PBE predicts that rhombohedral Sc$_3$LaO$_6$ in R3, rhombohedral has a bulk modulus of 146 GPa.

MACE-MPA-0 (machine-learned potential) predicts that orthorhombic Ag$_6$AlSn in Pmm2, orthorhombic has an average volume per atom of 18 A^3/atom.

PBEsol predicts that orthorhombic Si$_2$Sb$_2$O in Cmc2$_1$, orthorhombic has an average volume per atom of 23 A^3/atom.

HSE06 predicts that PbSiO3 in Pm-3m has a calculated smallest valence-to-conduction band gap at the same k-point of 4.290 eV.

WC predicts that cubic VCoSi in F$\bar{4}$3m, cubic ((001) in-plane biaxial strain of -3%, no out-of-plane cell relaxation) has an average electron effective mass of 0.25 m0.

PBE predicts that RuHfSr2O6 in P4/mmm (under biaxial strain of +1.5% in the (110) plane) has a total magnetic moment per atom of 0.2 μB/atom.

RPBE gives rock-salt CsCl in Fm-3m (+2% uniaxial strain along [110]) a static dielectric constant of 8. In experiments on unstrained CsCl (phase not stated), the static permittivity is 7.2 (single crystal, low frequency).

PBEsol predicts that hexagonal Ga$_3$V$_3$As$_8$ in P$\bar{6}$, hexagonal has a theoretical density of 4.920 g/cm^3, a mean nearest-neighbor separation of 2.392 Å, a lattice parameter along the a axis of 9.986 Å, a unit-cell parameter c of 3.758 Å and a ⟨d⟩ from the As site to its 3 NNs of 2.432 Å.

HSE06@PBE gives monoclinic CdZnP$_2$S$_6$ in C2, monoclinic ((001) plane strained biaxially by -2%) a calculated smallest valence-to-conduction band gap at the same k-point of 3.645 eV.

r2SCAN predicts that monoclinic ordered Sc$_{0.75}$Al$_{0.25}$N in P2$_1$/m, monoclinic ((001) in-plane biaxial strain of -3.6%, no out-of-plane cell relaxation) has a mean nearest-neighbor separation of 2.117 Å, a smallest first-neighbour distance of aluminum of 2.046 Å and a distance from Al to its farthest first-shell neighbor of 2.116 Å.

r2SCAN predicts that trigonal LaScO$_3$ in P3m1, trigonal (under an applied pressure of 8 GPa) has a calculated bandgap of 4.1 eV. In experiments on LaScO3 (Pnma) at ambient pressure, the band gap is 6.0 eV (onset of optical conductivity).

LAK gives CoBC in P-6m2 a mean density of states in a window of roughly ±0.2 eV centred on E$_F$ of 0.376 states/eV per atom, a mean Fermi velocity ⟨v$_F$⟩ of 2.993 10⁵ m/s, a near-E$_F$ spin polarization of -85.25 % and a highest spin magnetic moment among all atomic sites of 1.917 μ_B.

Stillinger-Weber (force field) gives trigonal ordered ZnSe$_{0.5}$Te$_{0.5}$ in P3m1, trigonal (-2.4% axial strain in the [0001] direction) an average volume per atom of 25 A^3/atom.

SevenNet-0 (machine-learned potential) gives delta2-MoN ((0001) plane strained biaxially by +2.25%) an average volume per atom of 10 A^3/atom. In experiments on unstrained MoN (P63mc), the volume is 10.01 Å³/atom (diffraction).

GFN1-xTB (tight binding) gives orthorhombic ZrWS$_2$ in Pmm2, orthorhombic (remark: doubtful: it relaxed to a cell whose proportions differ from the given one's by over 8%) an average volume per atom of 18 A^3/atom.

SCAN predicts that orthorhombic TiTaW$_6$ in Pmmm, orthorhombic ((001) plane strained biaxially by +0.8%) has a calculated bandgap of 0.0 eV.

PBE gives hexagonal ordered Ge$_{1.5}$Si$_{1.5}$N$_4$ in P$\bar{6}$, hexagonal ((11$\bar{2}$0) plane strained biaxially by +1.6%) a calculated smallest valence-to-conduction band gap at the same k-point of 2.722 eV.

PET-MAD-S 1.6 (machine-learned potential) gives tetragonal ordered Na$_{0.8}$Li$_{0.2}$Br in I4/mmm, tetragonal (-1% axial strain in the [001] direction) an average volume per atom of 25 A^3/atom.

HSE06 predicts that Cu4SnAs10 in R3m has a calculated bandgap of 0.6 eV.

RPBE predicts that orthorhombic TaV$_2$WO$_8$ in Cmm2, orthorhombic (remark: not the ground state) has a total magnetic moment per atom of 0.2 μB/atom.

LDA predicts that trigonal ZrSi$_7$C$_8$ in P3m1, trigonal has an average electron effective mass of 0.96 m0.

rev-vdW-DF2 predicts that CdCl2-type NiCl$_2$ in R$\bar{3}$m, rhombohedral has a highest spin magnetic moment among all atomic sites of 1.423 μ_B. Experimentally, NiCl2 (R-3m) has an ordered moment of 2.11 μB (for Ni).

PET-OMat-S (machine-learned potential) predicts that trigonal Ga$_3$PAsSb in P3m1, trigonal (constrained to the In$_3$PAsSb lattice) has a C44 of 24.02 GPa, a VRH Poisson's ratio of 0.021, a polycrystalline longitudinal elastic wave velocity v$_l$ of 3.531 km s⁻¹, a polycrystalline transverse sound velocity of 2.470 km s⁻¹ and a Θ$_D$ (elastic) of 254.8 K.

WC gives orthorhombic NbMo$_4$ in Fmmm, orthorhombic a calculated bandgap of 0.0 eV.

r2SCAN predicts that monoclinic Cd$_6$Se$_3$TeS$_2$ in P2, monoclinic has an average volume per atom of 25 A^3/atom.

PET-MAD-S 1.6 (machine-learned potential) gives Si4Ge3Sn in P3m1 an E$_{form}$ of 0.1 eV atom⁻¹.

PET-OMat-S (machine-learned potential) predicts that cubic LaAlO3 in Pm-3m (-0.5% biaxial strain in the (001) plane) has a strain energy of 0.648 meV per atom and an average of the two in-plane principal stresses (tension taken as positive) of -1.863 GPa.

r2SCAN+rVV10 gives rhombohedral Zr$_3$Mo$_3$GaSn in R3, rhombohedral (under an applied pressure of 9 GPa) a mean density of states in a window of roughly ±0.2 eV centred on E$_F$ of 0.981 states/eV per atom.

r2SCAN gives orthorhombic SnPb$_2$SiGe$_4$ in Amm2, orthorhombic ((010) plane strained biaxially by -0.75%) a lattice parameter along the a axis of 4.254 Å, a b-axis length of 8.607 Å, a unit-cell parameter c of 12.18 Å, a theoretical density of 6.344 g/cm^3, a mean nearest-neighbor separation of 2.551 Å and a smallest first-neighbour distance of tin of 2.602 Å.

WC predicts that orthorhombic ordered HgSe$_{0.5}$Te$_{0.5}$ in Pmmm, orthorhombic has a mean density of states in a window of roughly ±0.4 eV centred on E$_F$ of 0.480 states/eV per atom.

PBE gives monoclinic In$_3$AlP$_2$As$_2$ in Pm, monoclinic an average volume per atom of 27 A^3/atom.

SevenNet-0 (machine-learned potential) gives orthorhombic YReRu$_2$Si$_2$ in Cmmm, orthorhombic a lowest zone-center optical phonon frequency (negative if imaginary) of 51.63 cm⁻¹.